Simulation summary

Formula	Space group	System	observed	Theory	Remark	Result
MoSe₃TaTe	P3m1	neutral molybdenum self-interstitial, 24-site supercell	-	rev-vdW-DF2	doubtful: the average over energy may be far from the value at the Fermi level itself, and can even change the other way	mean density of states in a window of roughly ±0.4 eV centred on E_F 0.478 states/eV per atom
zinc-blende gallium monophosphide	F4̄3m	(110) surface plane, slab thickness = 13.5 Å	ionisation energy 6.01 eV ((110) face)	DFT (PBEsol)	-	E_vac − E_VBM 5.3 eV
MoNbTe₄	P6̄m2	+2.4% biaxial strain in the (0001) plane	-	optB86b-vdW	-	mean density of states in a window of roughly ±0.4 eV centred on E_F 0.448 states/eV per atom
dicopper tin trisulfide	Cc	(010) surface plane, slab thickness = 5.8 Å	-	PBE+D3(BJ)	-	EA 4.8 eV
CoCuSi₄	R3̄m	-	-	DFT (PBE)	doubtful: it includes the strain energy of another functional's geometry	ΔH_f -0.1 eV atom⁻¹
ordered HgSe₀.₅Te₀.₅	P3m1	(112̄0) surface plane, slab thickness = 8.8 Å	-	DFT-LDA	-	calculated minimum vertical band gap 0.766 eV
cementite-type PPd₃	-	(010) surface plane, slab thickness = 11.1 Å	-	DFT-LDA	-	mean density of states in a window of roughly ±0.2 eV centred on E_F 0.349 states/eV per atom
C₃Fe₉GeIn₂	P3̄m1	-	-	MACE-MPA-0 (machine-learned potential)	-	ΔH_f 0.1 eV atom⁻¹
Cl₂HfN₂Zr	C2/m	-	-	PBE+D3(BJ)	-	average volume per atom 17 A^3/atom
tetragonal lanthanum carbide	-	(110) surface plane, slab thickness = 11.2 Å	-	DFT (PBE)	-	work function Φ 2.4 eV
Cs₂NiO₂	I4/mmm	(110) surface plane, slab thickness = 6.2 Å	-	MACE-MPA-0 (machine-learned potential)	-	γ_surf 0.1 J m-2
AlAs₃GaIn	Pmm2	germanium-for-aluminum substitution, site fraction 1/4	-	DFT (PBE)	doubtful: it includes the strain energy of another functional's geometry	substitution energy E_sub 1.4 eV
stannic selenide	-	nanosheet	-	DFT (PBEsol)	-	EA 5.1 eV
face-centered cubic cobalt metal	-	(311) surface plane, slab thickness = 13.8 Å	-	DFT (PBE)	-	magnetic moment per atom 1.7 μ_B/atom
rutile vanadium(IV) oxide	P4₂/mnm	(001) surface plane, slab thickness = 8.2 Å	-	revPBE	-	mean density of states in a window of roughly ±0.2 eV centred on E_F 0.489 states/eV per atom
AsNb₂P₃Ta₂	Cm	-	-	DFT-LDA	doubtful: it includes the strain energy of another functional's geometry	ΔH_f -1.0 eV atom⁻¹